Compound; Symmetry; System; Functional; Remark; Result; lab value
tetragonal O4TaTi(110); I41md, tetragonal; 4.8 Å film; DFT-PBE; -; surface energy 0.94 J/m2; -
trigonal AuCuSn2(11-20); P312, trigonal; 7.3 Å film; DFT (LDA); doubtful: it includes the strain energy of another functional's geometry; surface energy 0.89 J/m2; -
AgInI4; P2/m; -; PBE+D3; -; bulk modulus 19 GPa; -
rhombohedral AlInO3(11-20); R3c, rhombohedral; 7.7 Å film; MACE-MPA-0+D3(BJ) (machine-learned potential); -; surface energy 1.59 J/m2; -
GaAlO3; Cm; neutral Ga vacancy (6-fold site), 30-atom cell; DFT-PBEsol; -; "net spin moment of the cell 3 μB; largest spin moment on one atom 0.417 μB"; -
CInZr2 MAX phase; P63/mmc, hexagonal; Zn_In, 1 in 8; MACE-MPA-0 (machine-learned potential); -; substitution energy 0.60 eV; -
Cs2HgO2; I4/mmm; (110) surface, 9.6 Å film; DFT (LDA); -; electron affinity 1.94 eV; -
tetragonal Fe2NiRu; P4/mmm, tetragonal; -; DFT (LDA); -; "density of states within about 0.2 eV of the Fermi level 1.888 states/eV per atom; mean Fermi velocity 1.696 10⁵ m/s; spin polarisation near the Fermi level -27.20 %; largest spin moment on one atom 2.460 μB"; -
zincblende ClCu(110); -; 9.4 Å film; PET-OMat-S (machine-learned potential); -; surface energy 0.01 J/m2; -
rhombohedral ordered In0.5Ga0.5Se; R3m, rhombohedral; 2D sheet, 4 layers; PET-OMat-S+D3(BJ) (machine-learned potential); -; cleavage energy 0.32 J/m2; -
sulvanite-type Cu3NbSe4; -; -; B3LYP; -; "calculated widest gap near the Fermi level 2.626 eV; calculated gap between filled and empty levels 2.626 eV"; band gap = 2.14 eV (powder, optical absorption)
tetragonal AsSiTa; P4/nmm, tetragonal; neutral Ta_As, 24-atom cell, from the pure elements; DFT-r2SCAN; -; defect formation energy 3.20 eV; -